Calculated properties

* MgGeAs2 (space group I-42d), (101) surface, ending in half a plane of As over Mg: r²SCAN surface formation energy 0.80 J/m^2
* NbNiP (space group Pnma, orthorhombic), dilute Mn impurity: r²SCAN (remark: it replaces Nb) heat of solution ΔH_sol at the solubility limit 0.30 eV, misfit volume ΔV -1.8 Å³ per solute atom, μ_solute 3.6 μ_B
* SrZr₄(PO₄)₆ (space group R-3, rhombohedral), Sr vacancy (V(Sr)): HSE (remark: further charges may be stable) double acceptor level (−/2−) above E_v 1.05 eV, double acceptor level (−/2−) below E_c 5.36 eV
* β-AgVO3 (space group Cm), O vacancy, site 2a at 0.43 0 0.85, in equilibrium with the phases into which the crystal would decompose: r²SCAN with HSE06 band edges midgap formation energy 1.13 eV
* Ba₂TiS₄ (space group Pnma, orthorhombic), (010) slab, top layer S, then Ba₂TiS₂, from the bulk band edges: HSE CBM depth below vacuum 3.31 eV
* fcc Cu, (110) slab, top layer half a plane of Cu, then Cu: r²SCAN E_vac − E_F 4.50 eV; vs experiment: work function = 4.43 eV (fcc, (110) face, UPS secondary electron cutoff)
* La₄Co₂Sn₅ (space group C2/m, monoclinic), (20-1) slab, top layer half a plane of Sn, then La: r²SCAN mean in-plane tensile surface stress 0.5 N/m
* FeB-type LaSi, (100) slab, top layer La, then Si: r²SCAN surface formation energy 1.31 J/m^2
* BaAl₂Te₄ (space group P4/nbm, tetragonal), (110) slab, top layer half a plane of Ba, then Te: r²SCAN+rVV10 mean in-plane tensile surface stress -0.1 N/m
* β-Ag₈SnSe₆, (110) slab, top layer Se, then Ag, Ag and Ag: r²SCAN displacement of surface selenium atoms away from the middle of the slab -0.13 Å
* LaNi₂Al₅ (space group Immm, orthorhombic), (100) slab, top layer LaNi₂Al₅, then LaNi₂Al₅: r²SCAN displacement of surface nickel atoms away from the middle of the slab -0.12 Å, displacement of surface lanthanum atoms away from the middle of the slab -0.01 Å, displacement of surface aluminum atoms away from the middle of the slab 0.01 Å
* CdZnSe2 (space group I-42d), Li on Zn's site: r²SCAN+rVV10 with HSE06 band edges acceptor level (0/−) above E_v 0.07 eV, acceptor level (0/−) below E_c 1.83 eV
* ordered crystalline InGaZnO₄, interstitial Au (Auᵢ) diffusion, +1 charge state: HSE (remark: r2SCAN's barrier changed by +0.31 eV from the smaller supercell to the larger, so it may not be converged in the cell's size) [0 1 0] migration barrier 1.03 eV
* 4H-SiC, O interstitial defect next to antisite Si on the C sublattice (Oᵢ–Si(C)): HSE metastable triple donor level (3+/2+) above E_v 0.08 eV, metastable triple donor level (3+/2+) below E_c 3.06 eV, metastable double donor level (2+/+) above E_v 1.64 eV, metastable double donor level (2+/+) below E_c 1.50 eV, metastable donor level (+/0) above E_v 1.10 eV, metastable donor level (+/0) below E_c 2.04 eV
* HfGeTe4 (space group Cmc21): r²SCAN+rVV10 layer exfoliation energy 22.8 meV/Å^2, exfoliation energy per atom 84 meV per atom, monolayer E_vac − E_VBM 4.94 eV, monolayer electron affinity 3.92 eV
* Ni₅GaTe₂ (space group I4/mmm, tetragonal): r²SCAN+rVV10 layer exfoliation energy 26.7 meV/Å^2, exfoliation energy per atom 44 meV per atom, Fermi-level DOS of the isolated layer 0.35 per eV per atom, work function of the layer 4.42 eV, layer thickness z_max − z_min from atomic coordinates 6.83 Å